Within DFT-HSE06, tetragonal NaLiRaSnSe4 in I-4 (-2.4% equibiaxial strain in (001)) is found to have a calculated E_g^dir of 3.043 eV, a median energy of optical excitations of 6.513 eV, an E_strained − E_unstrained of 6.745 meV atom⁻¹ and a mean in-plane stress σ_∥ (positive = tensile) of -1.516 GPa.
trigonal Al3VC2P2 in P-3m1 was studied in DFT-PBEsol, where its volume equals 11.8 A^3/atom.
Within DFT-HSE06, Zn3V2O8 in R-3m (+1% biaxial strain in the (0001) plane) is found to have a unit-cell parameter a of 6.077 angstrom, a lattice constant c of 13.76 angstrom, a density of 4.824 g/cc, an average nearest-neighbour interatomic distance of 1.786 angstrom, a shortest Zn–X distance (X in the first shell) of 2.037 angstrom and a d_max from Zn to its first coordination shell of 2.178 angstrom. Measurements on unstrained Zn3V2O8 (Cmce) find a density of 5000 kg/m³.
ZnSc2SnN4 in Pm was studied in DFT-PBEsol, where its effective mass of electrons equals 0.18 mₑ.
Sn2Ge2Si3 in R3m (+1.6% biaxial strain in the (0001) plane) was studied in DFT-HSE06, where its calculated electronic band gap equals 0.00 eV.
NpNi2 in R-3m was studied in PBEsol+SOC, where its magnetization M equals 0.00 μ_B/atom. In experiments on NpNi2 (Fd-3m), the saturation moment per atom is 0.4 μB.
trigonal Sc2CI2 in P-3m1 (-1% equibiaxial strain in (0001)) was studied in vdW-DF3-opt1, where its volume equals 22.2 A^3/atom.
triclinic Sb2S7 in P-1 was studied in PET-OMAD-S+D3(BJ) (machine-learned potential) (remark: without LO-TO splitting), where its highest Γ-point phonon frequency equals 442 cm⁻¹.
Within r²SCAN-L, Ca2Au4GaGe3 in P-4m2 (-0.5% uniaxial strain along [001]) is found to have a calculated electronic band gap of 0.00 eV.
Within MACE-MPA-0 (machine-learned potential), PtAg3Cu4 in Pmm2 is found to have a volume of 14.8 A^3/atom.
Within PET-OMat-S (machine-learned potential), VSn2 in Fddd is found to have a B_0 of 87 GPa.
Within PET-OMAD-S (machine-learned potential), PtAu8 in I4/mmm is found to have a second-order elastic constant C44 of 29.75 GPa, a polycrystalline Poisson's ratio ν (Hill average) of 0.437, a longitudinal wave velocity of the polycrystalline aggregate of 3.240 km s⁻¹, a polycrystalline transverse sound velocity of 1.084 km s⁻¹ and a Debye temperature from elastic constants of 143.7 K.
orthorhombic Cd4MgZnSe4Te2 in Pmm2 (under an applied pressure of 3 GPa) was studied in DD-r²SCANH, where its calculated E_g^dir equals 2.141 eV.
tetragonal LiGaS2 in I-42d was studied in DFT-r2SCAN, where its Debye temperature from elastic constants equals 348.1 K.
hexagonal MgCdCu3Ga in P63mc was studied in MS0, where its density of electronic states g(E) within roughly 0.4 eV on either side of the Fermi level equals 0.186 states/eV per atom.
orthorhombic AuPdNiGa in Pmmm was studied in DFT-r2SCAN, where its volume equals 14.2 A^3/atom.
cubic Mg2C in Fm-3m (under uniaxial strain of +1% in the [111] direction) was studied in DFT-PBEsol, where its E_strained − E_unstrained equals 0.567 meV atom⁻¹ and its uniaxial stress σ (positive in tension) equals 1.368 GPa.
Within DFT (LDA), trigonal ZrMo2S8 in P-3m1 is found to have a volume of 23.3 A^3/atom.
orthorhombic Ti2Al in Cmcm was studied in DFT-HSE06, where its volume equals 16.4 A^3/atom.
Mg2Fe2Ge2N in C2/m (+1.5% biaxial strain in the (010) plane) was studied in DFT-PBEsol, where its volume equals 14.2 A^3/atom.
Within Stillinger-Weber (force field), CdS in P3m1 is found to have a volume of 24.8 A^3/atom. Experimentally, CdS (F-43m) has a volume of 24.81 Å³/atom (diffraction).
Within HSE06+D3, trigonal Hf2ZrSn2Se10 in P-3m1 (+2% biaxial strain parallel to (0001), zero out-of-plane strain) is found to have a calculated E_g^dir of 1.813 eV, an E_strained − E_unstrained of 8.533 meV atom⁻¹ and a mean in-plane stress σ_∥ (positive = tensile) of 2.554 GPa.
FeCo3 in Pmmn (at 7.5 GPa) was studied in DFT-PBEsol, where its magnetization M equals 0.95 μ_B/atom.
Within DFT-PBEsol, rhombohedral Mg7Se5Te2 in R3m (under uniaxial strain of +1% in the [11-20] direction) is found to have an effective mass of electrons of 0.18 mₑ.